Computed values

Calculations on TaCu<sub>5</sub> (C2/m, monoclinic) with r2SCAN meta-GGA yield a minimum distance from Cu to any other atom of 2.474 Å.

With DFT (PBEsol), we obtain for Co<sub>3</sub>Ga (Pm-3m, cubic) (biaxially strained by +2% in the (001) plane) a total magnetic moment per atom of 0.98 μ_B/atom.

With r2SCAN+rVV10, we obtain for RuN<sub>3</sub>O<sub>3</sub>Br (P6<sub>3</sub>mc, hexagonal) (fixed FeN<sub>3</sub>O<sub>3</sub>Br cell) (remark: doubtful) a direction-averaged hole mass m<sub>h</sub> (harmonic mean) of 2.374 m_0.

Calculations on Al<sub>4</sub>SSe<sub>5</sub> (C2/m, monoclinic) with r2SCAN meta-GGA yield an average electron effective mass of 0.23 m_0.

Calculations on RbMnBi (P4/nmm) with rev-vdW-DF2 yield a highest spin moment of any atom of 3.893 μB. Experiment gives RbMnBi (P4/nmm) an ordered moment of 4.24 μB (powder, for Mn, 4.2 K, neutron diffraction).

With HISS, we obtain for SnSi4O9 (C2) a cell volume per atom of 11.0 Å3/atom.

Calculations on ZnHg<sub>2</sub>S<sub>2</sub>Se (C2, monoclinic) with PET-OMAD-S (machine-learned potential) yield a formation energy per atom of -0.33 eV/atom.

Calculations on ZrTiSe<sub>2</sub>H<sub>2</sub>Br<sub>2</sub> (R3m, rhombohedral) (under biaxial strain of -2.25% in the (0001) plane, other dimensions fixed) with GW (G₀W₀@r2SCAN) yield a computed band gap of 2.37 eV.

With PET-OMat-S (machine-learned potential), we obtain for Hf2NbGa2 (P4/mbm) (remark: without LO-TO splitting) a top zone-centre optical mode of 265 1/cm.

With MACE-MPA-0 (machine-learned potential), we obtain for RuH3 (Pm-3m) an isotropic aggregate V<sub>P</sub> of 6.397 km s⁻¹, a transverse wave speed c<sub>T</sub> in a polycrystalline solid of 3.328 km s⁻¹ and an elastic-constant Debye temperature T<sub>D</sub> of 620.6 K.

With DFT (PBEsol), we obtain for Nb11W (Immm) (+0.75% uniaxial strain along [010]) a cell volume per atom of 17.3 Å3/atom.

With WC, we obtain for RuBi<sub>2</sub>O<sub>6</sub> (C2/m, monoclinic) a DOS within ~0.4 eV of E<sub>F</sub> of 0.341 states/eV per atom.

Calculations on HfTi3Si2Ge2 (Pm) with LAK yield a computed band gap of 0.00 eV.

With HSE06 hybrid DFT, we obtain for YbFCl (P4/nmm, tetragonal) (under an applied pressure of 3 GPa) (remark: doubtful: two programs disagree under PBEsol) a lattice constant a of 3.743 Å, a unit cell dimension c of 6.612 Å, a calculated density of 8.159 g/cc, a mean distance to the closest neighbouring atom of 2.463 Å, a distance from fluorine to the closest atom in its first coordination shell of 2.266 Å and a distance from fluorine to the furthest atom in its first coordination sphere of 2.266 Å. In experiments on YbFCl (PbFCl type (matlockite), P4/nmm) at ambient pressure, a = 3.94, c = 6.825 Å.

Calculations on Zn<sub>2</sub>Ge (Fm-3m, cubic) with DFT (PBEsol) yield a cell volume per atom of 17.5 Å3/atom.

Calculations on C<sub>4</sub>H<sub>15</sub>B<sub>11</sub>Br<sub>6</sub>Ge (P-1, triclinic) with r2SCAN+rVV10 yield a computed band gap of 4.09 eV.

With MACE-MPA-0 (machine-learned potential), we obtain for Ca2FeMoO6 (Fm-3m, No. 225) a cell volume per atom of 12.5 Å3/atom. Experimentally, Ca2FeMoO6 (P21/c) has a volume of 11.52 Å³/atom (diffraction).

With MACE-MPA-0 (machine-learned potential), we obtain for HfTiSi (P4/nmm, tetragonal) a K<sub>0</sub> of 135 GPa.

With r2SCAN+D3(BJ), we obtain for C<sub>3</sub>H<sub>5</sub>NSe<sub>2</sub> (P-1, triclinic) a cell volume per atom of 12.8 Å3/atom.

Calculations on calcium orthovanadate (C2/m, monoclinic) (-2.25% [010] uniaxial strain) with HLE16 (remark: doubtful) yield an average electron effective mass of 3.22 m_0.

With DFT (PBEsol), we obtain for TiNi6Zn (P-6m2) a total magnetic moment per atom of 0.05 μ_B/atom.

Calculations on YRu<sub>3</sub>B<sub>2</sub> (P6/mmm, hexagonal) with HSE06 hybrid DFT yield a computed band gap of 0.00 eV. Experimentally, it has a band gap of 0 eV (a metal, no gap).

Calculations on TaMn<sub>2</sub>B<sub>4</sub> (Immm, orthorhombic) with PBEsol+DMFT yield a largest persistent d-electron local moment in the paramagnet of 1.503 μB and a largest instantaneous d-shell magnetic moment of 2.342 μB.

With MACE-MPA-0 (machine-learned potential), we obtain for Sr<sub>2</sub>FeCrSe<sub>6</sub> (Fm-3m, cubic) (under an applied pressure of 4 GPa) a cell volume per atom of 22.1 Å3/atom.

With DFT (PBEsol), we obtain for potassium hexafluoroaluminate (R-3, rhombohedral) an average electron effective mass of 0.55 m_0.

With SevenNet-0 (machine-learned potential), we obtain for Ga<sub>4</sub>Al<sub>2</sub>PSb<sub>5</sub> (P3m1, trigonal) a cell volume per atom of 28.3 Å3/atom.

With AM05, we obtain for rock-salt scandium phosphide (Fm-3m, cubic) a DOS within ~0.2 eV of E<sub>F</sub> of 0.132 states/eV per atom and a total energy with respect to the NiAs structure type of -125.0 meV per atom.

Calculations on FeSi2 (P6/mmm) with r2SCAN+rVV10 yield a DOS within ~0.2 eV of E<sub>F</sub> of 0.456 states/eV per atom, a mean magnitude of the group velocity on the Fermi surface of 6.001 10⁵ m/s, a spin polarization ratio near the Fermi energy of -33.95 %, a highest spin moment of any atom of 2.789 μB and an energy difference ΔE with respect to the Cmce phase of 628.9 meV per atom.

With optB88-vdW, we obtain for ZrTiSe2Te2 (P-3m1) a DOS within ~0.2 eV of E<sub>F</sub> of 0.308 states/eV per atom.

With WC, we obtain for In<sub>4</sub>Ga<sub>2</sub>AlP<sub>7</sub> (R3m, rhombohedral) (remark: doubtful: it includes the strain energy of another functional's geometry) a formation energy per atom of -0.28 eV/atom.

With HSE06 hybrid DFT, we obtain for calcium strontium orthosilicate (Cmcm, orthorhombic) (remark: doubtful: it includes the strain energy of another functional's geometry) a formation energy per atom of -2.96 eV/atom.

Calculations on chalcopyrite LiInS2 (I-42d) with PET-OMat-S (machine-learned potential) yield a K<sub>0</sub> of 37 GPa.